{"formula": "La4GeP2Se", "sg": "P-1", "xc": "HSE06", "computed band gap E_g [eV]": 0.00}
{"formula": "ordered In0.8Ga0.2N", "sg": "R-3m", "experimental value": "In0.8Ga0.2N (alloy, P63mc): band gap 0.98 eV (film, 10 K, photoluminescence)", "xc": "PBEsol", "computed band gap E_g [eV]": 0.25}
{"formula": "SnGe5Se5Te", "sg": "P2/m", "xc": "TPSS", "computed band gap E_g [eV]": 0.00}
{"formula": "S", "sg": "Pnnm", "case": "-1.5% biaxial strain in the (001) plane", "experimental value": "unstrained S (Fddd): band gap 2.6 eV (300 K)", "xc": "r2SCANh", "computed band gap E_g [eV]": 2.96}
{"formula": "WMo2O6", "sg": "C222", "xc": "r2SCAN", "computed band gap E_g [eV]": 0.00}
{"formula": "Sc5AlGaN7", "sg": "R3m", "xc": "HSE06", "computed band gap E_g [eV]": 1.22}
{"formula": "WCrNi6", "sg": "Pmm2", "case": "under uniaxial strain of -2% in the [010] direction", "xc": "r2SCAN", "computed band gap E_g [eV]": 0.00}
{"formula": "LaTiO3", "sg": "Imma", "experimental value": "LaTiO3 (orthorhombic perovskite, Pnma): band gap 0.2 eV (Mott gap)", "xc": "EV93", "computed band gap E_g [eV]": 0.00}
{"formula": "oxygen", "sg": "Cmcm", "case": "unrelaxed symmetry: Cmcm", "xc": "TASK", "computed band gap E_g [eV]": 1.28}
{"formula": "Ba2ZnAl", "sg": "Imm2", "case": "biaxially strained by -2.25% in the (100) plane, cell otherwise fixed", "xc": "N12", "computed band gap E_g [eV]": 0.00}
{"formula": "Y6ScGaN8", "sg": "P2/m", "case": "-1.5% biaxial strain in the (001) plane", "xc": "PBEsol", "computed band gap E_g [eV]": 0.22}
{"formula": "Nb4AlGeC2", "sg": "P-6m2", "xc": "HSE06", "computed band gap E_g [eV]": 0.00}
{"formula": "LaPdInGa2", "sg": "Imm2", "xc": "BEEF-vdW", "computed band gap E_g [eV]": 0.00}
{"formula": "AsTe2", "sg": "C2/m", "xc": "LC-ωPBE", "remark": "doubtful: the k-points may have missed a band edge, or a crossing of bands", "computed band gap E_g [eV]": 5.69}
{"formula": "Fe4Ti3Si", "sg": "Im-3m", "xc": "LDA", "computed band gap E_g [eV]": 0.00}
{"formula": "Sr2Ca2Bi2Se", "sg": "I4/mmm", "case": "under 2 GPa", "xc": "ωB97X", "computed band gap E_g [eV]": 4.53}
{"formula": "ordered PbSe0.5Te0.5", "sg": "P-3m1", "experimental value": "PbSe0.5Te0.5 (alloy, Fm-3m): band gap 0.3 eV (300 K, optical gap)", "xc": "PBEsol", "computed band gap E_g [eV]": 0.78}
{"formula": "CoNi4", "sg": "I4/m", "case": "+1.5% shear deformation between [110] and [001]", "xc": "HSE06", "computed band gap E_g [eV]": 0.00}
{"formula": "lead(II) sulfide", "sg": "Cmcm", "experimental value": "PbS (Fm-3m): band gap 0.29 eV (at 4.2 K, by infrared absorption spectroscopy, on a natural sample)", "xc": "RS-DDH", "computed band gap E_g [eV]": 1.47}
{"formula": "cubic Laves phase ZrMo2", "experimental value": "band gap 0 eV (Laves, a metal, no gap)", "xc": "AM05", "computed band gap E_g [eV]": 0.00}
{"formula": "MnGaAl3", "sg": "Imma", "case": "+1.5% biaxial strain parallel to (001)", "xc": "optPBE-vdW", "computed band gap E_g [eV]": 0.00}
{"formula": "Mo4IrRhCo2", "sg": "P4/mmm", "xc": "HSEsol", "computed band gap E_g [eV]": 0.00}
{"formula": "ordered Nb3In0.5Ga0.5", "sg": "Pm-3", "case": "under uniaxial strain of +2.4% in the [111] direction", "xc": "v2-sregTM", "computed band gap E_g [eV]": 0.00}
{"formula": "Ni3AuSn2", "sg": "P63/mmc", "xc": "PBEsol", "computed band gap E_g [eV]": 0.00}
{"formula": "Li4SiGeS6", "sg": "Cm", "case": "+3% biaxial strain in the (001) plane, other dimensions held", "xc": "SOGGA", "computed band gap E_g [eV]": 1.30}
{"formula": "Ta2MnPt9", "sg": "P4/mmm", "xc": "HSE06", "computed band gap E_g [eV]": 0.00}
{"formula": "2H-cuprous aluminate", "sg": "P63/mmc", "case": "+1% biaxial strain parallel to (10-10)", "xc": "HSE06", "computed band gap E_g [eV]": 3.36}
{"formula": "ordered Sn0.25Si0.25Ge0.5", "sg": "Pmc21", "xc": "r2SCAN", "remark": "doubtful: the gap is so narrow that the bands may be crossed or inverted", "computed band gap E_g [eV]": 0.08}
{"formula": "Hf5TaC6", "sg": "C2/m", "xc": "MVS", "computed band gap E_g [eV]": 0.00}
{"formula": "KAlTe2", "sg": "P42/m", "xc": "GW (G0W0@r2SCAN)", "computed band gap E_g [eV]": 3.78}
{"formula": "ordered W1.5Mo1.5Pt", "sg": "P-4m2", "xc": "HSE06", "computed band gap E_g [eV]": 0.00}
{"formula": "delafossite YCuO2", "sg": "R-3m", "case": "-1.2% biaxial strain parallel to (10-10)", "experimental value": "unstrained YCuO2 (phase not stated): optical gap 3.5 eV", "xc": "GW (G0W0@PBE)", "computed band gap E_g [eV]": 3.73}